With DFT-HSE06, we obtain for PdGe (P2_13, No. 198) (at 15 GPa) a volume per atom of 14 A^3/atom. Experiment gives PdGe (Pnma) at ambient pressure a volume of 15.75 Å³/atom (diffraction).
With PET-OMat-S (machine-learned potential), we obtain for Ti2ZrB6 (R-3m, No. 166) a volume per atom of 9 A^3/atom.
With AM05+U, we obtain for HgRa2SeO6 (Fm-3m, No. 225) a volume per atom of 15 A^3/atom.
With DFT-PBEsol, we obtain for InCdTlI3Br3 (P1, No. 1) a volume per atom of 37 A^3/atom.
With DFT-PBEsol, we obtain for beta-Sn (I4_1/amd, No. 141) (-2% biaxial strain in the (110) plane) a volume per atom of 26 A^3/atom. In the lab, unstrained Sn (I41/amd) shows a volume of 27.05 Å³/atom (diffraction).
Calculations on NbRhCo4 (F-43m) with DFT-r2SCAN (remark: doubtful) yield a volume per atom of 12 A^3/atom.
With DFT-PBEsol, we obtain for Rb4Sr4AsPBi2 (I4mm, No. 107) a volume per atom of 42 A^3/atom.
With DFT-r2SCAN, we obtain for Ba5Te3SSe (Cm, No. 8) a volume per atom of 40 A^3/atom.
With PET-OMat-S (machine-learned potential), we obtain for CrNa2OCl5 (Cm, No. 8) a volume per atom of 26 A^3/atom.
Calculations on PtCu2Ni (P4/mmm, No. 123) with r2SCAN-L yield a volume per atom of 13 A^3/atom.
With MACE-MPA-0 (machine-learned potential), we obtain for 3R-InCuO2 (-1.5% uniaxial strain along [11-20]) a volume per atom of 14 A^3/atom. In experiments on unstrained InCuO2 (R-3m), the volume is 13.60 Å³/atom (diffraction).
Calculations on NiAs-type NbS (P63/mmc) with DFT (LDA) yield a volume per atom of 15 A^3/atom. Measurements on it find a volume of 15.42 Å³/atom (diffraction).